Simulation summary

Formula & Symmetry & Case & Theory & Remark & Result & measured \\
\hline
TiHfCAs & P4/mmm & - & SevenNet-0 (machine-learned potential) & - & elastic constant C44 55.17 GPa; Poisson's ratio (Hill average) 0.309; longitudinal speed of sound in a polycrystal 6.016 km/s; transverse speed of sound in a polycrystal 3.163 km/s; elastic Debye temperature 422.3 K & - \\
ordered In0.5Al0.5N & R3m & - & PET-OMAD-S (machine-learned potential) & - & elastic constant C44 57.91 GPa; Poisson's ratio (Hill average) 0.303; Vickers hardness (empirical estimate) 10.85 GPa; longitudinal speed of sound in a polycrystal 6.823 km/s; transverse speed of sound in a polycrystal 3.627 km/s; elastic Debye temperature 514.4 K & - \\
TaPt2Al & P4/mmm & - & MACE-MPA-0 (machine-learned potential) & - & elastic constant C44 123.8 GPa; Poisson's ratio (Hill average) 0.338; longitudinal speed of sound in a polycrystal 4.567 km/s; transverse speed of sound in a polycrystal 2.262 km/s; elastic Debye temperature 304.8 K & - \\
hexagonal titanium diboride & - & at 5 GPa & PET-OMAD-S (machine-learned potential) & - & elastic constant C44 253.5 GPa; Poisson's ratio (Hill average) 0.127; longitudinal speed of sound in a polycrystal 11.43 km/s; transverse speed of sound in a polycrystal 7.469 km/s; elastic Debye temperature 1208 K & TiB2 (P6/mmm) at ambient pressure: C44 262.6 GPa (single crystal, 300 K), Poisson's ratio 0.111 (single crystal, 300 K, rectangular parallelepiped resonance), longitudinal speed of sound 10.9 km/s (ceramic, density 4.48 g/cm3), transverse speed of sound 7.32 km/s (ceramic, density 4.48 g/cm3), Debye temperature 807 K (calorimetric, low-temperature heat capacity) \\
CsCl-type cobalt monoaluminide & - & at 12 GPa & PBE & - & elastic constant C44 168.9 GPa; Poisson's ratio (Hill average) 0.259; longitudinal speed of sound in a polycrystal 7.886 km/s; transverse speed of sound in a polycrystal 4.497 km/s; elastic Debye temperature 670.7 K & CoAl (Pm-3m) at ambient pressure: Debye temperature 630 K (calorimetric, adiabatic low-temperature calorimetry) \\
LiPdAl2 & Fm-3m & - & PBEsol & - & elastic constant C44 102.9 GPa; Poisson's ratio (Hill average) 0.271; longitudinal speed of sound in a polycrystal 6.250 km/s; transverse speed of sound in a polycrystal 3.501 km/s; elastic Debye temperature 483.3 K & - \\
CaPd & Pm-3m & on the lattice of CaCd & PBEsol & - & elastic constant C44 10.22 GPa; Drude plasma energy (mean over directions) 4.402 eV; resistivity times mean free path, ρλ (mean over directions) 18.49 10⁻¹⁶ Ω m²; Poisson's ratio (Hill average) 0.211; longitudinal speed of sound in a polycrystal 2.685 km/s; transverse speed of sound in a polycrystal 1.626 km/s & - \\
CsAu3Te2 & P-3m1 & - & PET-OMat-S (machine-learned potential) & - & elastic constant C44 4.00 GPa; Poisson's ratio (Hill average) 0.337; longitudinal speed of sound in a polycrystal 1.102 km/s; transverse speed of sound in a polycrystal 0.547 km/s; elastic Debye temperature 53.46 K & - \\
TiTaNb2C4 & I-4m2 & - & PET-OMAD-S (machine-learned potential) & - & elastic constant C44 118.9 GPa; Poisson's ratio (Hill average) 0.262; longitudinal speed of sound in a polycrystal 7.326 km/s; transverse speed of sound in a polycrystal 4.158 km/s; elastic Debye temperature 624.0 K & - \\
strontium dihydride (SrH2) & Fm-3m & - & PBEsol & - & elastic constant C44 25.64 GPa; Poisson's ratio (Hill average) 0.225; longitudinal speed of sound in a polycrystal 4.862 km/s; transverse speed of sound in a polycrystal 2.895 km/s; elastic Debye temperature 376.7 K & - \\
B2 RuGa & - & - & PBEsol & - & elastic constant C44 125.0 GPa; Drude plasma energy (mean over directions) 7.534 eV; resistivity times mean free path, ρλ (mean over directions) 5.705 10⁻¹⁶ Ω m²; Poisson's ratio (Hill average) 0.302; longitudinal speed of sound in a polycrystal 5.863 km/s; transverse speed of sound in a polycrystal 3.119 km/s & - \\
Nb3Ru2Al & P4/mmm & - & PET-OMat-S (machine-learned potential) & - & elastic constant C44 83.12 GPa; Poisson's ratio (Hill average) 0.331; longitudinal speed of sound in a polycrystal 5.550 km/s; transverse speed of sound in a polycrystal 2.788 km/s; elastic Debye temperature 365.4 K & - \\
L12 TaCo3 & - & - & PBEsol & - & elastic constant C44 189.2 GPa; Poisson's ratio (Hill average) 0.269; longitudinal speed of sound in a polycrystal 6.061 km/s; transverse speed of sound in a polycrystal 3.409 km/s; elastic Debye temperature 499.6 K & - \\
Cu2ScGaO4 & R-3m & 1 + 1 superlattice & PBEsol & - & elastic constant C44 23.79 GPa; Poisson's ratio (Hill average) 0.352; longitudinal speed of sound in a polycrystal 6.446 km/s; transverse speed of sound in a polycrystal 3.082 km/s; elastic Debye temperature 454.2 K & - \\
bcc elemental sodium & - & - & r²SCAN & - & elastic constant C44 6.25 GPa; Poisson's ratio (Hill average) 0.334 & C44 4.19 GPa (cubic, single crystal, 299 K), Poisson's ratio 0.34 \\
aluminium (Al) & - & at 10 GPa & PBEsol & - & elastic constant C44 62.51 GPa; Poisson's ratio (Hill average) 0.309; longitudinal speed of sound in a polycrystal 8.043 km/s; transverse speed of sound in a polycrystal 4.229 km/s; elastic Debye temperature 575.3 K & Al (Fm-3m) at ambient pressure: Poisson's ratio 0.33 (>99.5% pure), longitudinal speed of sound 6400 m/s (298 K), transverse speed of sound 3080 m/s, or 3.08 km/s (mean value), Debye temperature 394 K (moderate-temperature value); Al (fcc, Fm-3m) at ambient pressure: C44 28.2 GPa (298 K) \\
L12 Ni3Sn & Pm-3m & - & PBEsol & - & elastic constant C44 109.8 GPa; Poisson's ratio (Hill average) 0.298; longitudinal speed of sound in a polycrystal 5.590 km/s; transverse speed of sound in a polycrystal 3.001 km/s; elastic Debye temperature 430.6 K & - \\
RuNiSi2 & P4/mmm & - & PET-OMat-S (machine-learned potential) & - & elastic constant C44 71.74 GPa; Poisson's ratio (Hill average) 0.357; longitudinal speed of sound in a polycrystal 6.300 km/s; transverse speed of sound in a polycrystal 2.971 km/s; elastic Debye temperature 434.6 K & - \\
ordered Si0.5Ge0.25Sn0.25 & P-4m2 & - & PBEsol & - & elastic constant C44 55.75 GPa; Poisson's ratio (Hill average) 0.231; Vickers hardness (empirical estimate) 6.888 GPa; longitudinal speed of sound in a polycrystal 5.519 km/s; transverse speed of sound in a polycrystal 3.264 km/s; elastic Debye temperature 373.2 K & - \\
rock-salt TiN & Fm-3m & - & PBEsol & - & elastic constant C44 174.1 GPa; Poisson's ratio (Hill average) 0.223; longitudinal speed of sound in a polycrystal 10.20 km/s; transverse speed of sound in a polycrystal 6.091 km/s; elastic Debye temperature 954.7 K & C44 163 GPa (cubic), Poisson's ratio 0.25, longitudinal speed of sound 9.4 km/s (Brillouin scattering), transverse speed of sound 5.72 km/s (Brillouin scattering), Debye temperature 636 K (B1, calorimetric, computed per mole of metal atoms only, low-temperature specific heat) \\
RbO3I & R3m & - & r²SCAN & - & elastic constant C44 18.66 GPa; longitudinal speed of sound in a polycrystal 3.292 km/s; transverse speed of sound in a polycrystal 1.926 km/s; elastic Debye temperature 240.1 K & - \\
Zr2TaWN2 & P4mm & - & PET-OMat-S (machine-learned potential) & - & elastic constant C44 41.74 GPa; Poisson's ratio (Hill average) 0.320; longitudinal speed of sound in a polycrystal 4.408 km/s; transverse speed of sound in a polycrystal 2.270 km/s; elastic Debye temperature 308.9 K & - \\
graphite (carbon) & P63/mmc & - & rev-vdW-DF2 & - & elastic constant C44 5.23 GPa; Poisson's ratio (Hill average) 0.207 & C44 4.95 GPa (single crystal, 300 K), Poisson's ratio 0.31 (graphite, polycrystal, 298 K, isotropic graphite, extrapolated to zero porosity) \\
AgCuGe2 & P-3m1 & - & PET-OMat-S (machine-learned potential) & - & elastic constant C44 17.91 GPa; Poisson's ratio (Hill average) 0.370; longitudinal speed of sound in a polycrystal 3.544 km/s; transverse speed of sound in a polycrystal 1.607 km/s; elastic Debye temperature 205.2 K & - \\
NbTa & Pm-3m & - & PBEsol & - & elastic constant C44 46.99 GPa; Drude plasma energy (mean over directions) 9.201 eV; resistivity times mean free path, ρλ (mean over directions) 3.969 10⁻¹⁶ Ω m²; Poisson's ratio (Hill average) 0.378; longitudinal speed of sound in a polycrystal 4.516 km/s; transverse speed of sound in a polycrystal 1.997 km/s & - \\
K2CdCl4 & I4/mmm & - & PET-OMat-S (machine-learned potential) & - & elastic constant C44 5.52 GPa; Poisson's ratio (Hill average) 0.331; longitudinal speed of sound in a polycrystal 3.473 km/s; transverse speed of sound in a polycrystal 1.744 km/s; elastic Debye temperature 184.6 K & - \\
MgIn2GeN4 & I-4 & - & PET-OMAD-S (machine-learned potential) & - & elastic constant C44 91.14 GPa; Poisson's ratio (Hill average) 0.301; longitudinal speed of sound in a polycrystal 6.224 km/s; transverse speed of sound in a polycrystal 3.323 km/s; elastic Debye temperature 463.8 K & - \\
half-Heusler TaFeSb & - & - & PBEsol & - & elastic constant C44 80.89 GPa; Poisson's ratio (Hill average) 0.287; longitudinal speed of sound in a polycrystal 5.243 km/s; transverse speed of sound in a polycrystal 2.865 km/s; elastic Debye temperature 369.8 K & - \\
BeZnS2 & P-4m2 & - & PET-OMAD-S (machine-learned potential) & - & elastic constant C44 60.38 GPa; Poisson's ratio (Hill average) 0.269; longitudinal speed of sound in a polycrystal 6.472 km/s; transverse speed of sound in a polycrystal 3.637 km/s; elastic Debye temperature 472.6 K & - \\
NbAlC & P4/nmm & - & PET-MAD-S 1.6 (machine-learned potential) & doubtful: the cell is unstable against strain in DFT & elastic constant C44 79.71 GPa; Poisson's ratio (Hill average) 0.298; longitudinal speed of sound in a polycrystal 7.353 km/s; transverse speed of sound in a polycrystal 3.946 km/s; elastic Debye temperature 561.1 K & - \\
antifluorite dilithium selenide & Fm-3m & - & PBEsol & - & elastic constant C44 28.35 GPa; Poisson's ratio (Hill average) 0.196; longitudinal speed of sound in a polycrystal 4.922 km/s; transverse speed of sound in a polycrystal 3.028 km/s; elastic Debye temperature 383.0 K & - \\
SrSi2 & R-3m & - & PET-OMAD-S (machine-learned potential) & - & elastic constant C44 40.76 GPa; Poisson's ratio (Hill average) 0.214; longitudinal speed of sound in a polycrystal 5.737 km/s; transverse speed of sound in a polycrystal 3.462 km/s; elastic Debye temperature 394.0 K & SrSi2 (P4332): Debye temperature 380 K (polycrystal, from elastic constants, quoted from Hashimoto et al.) \\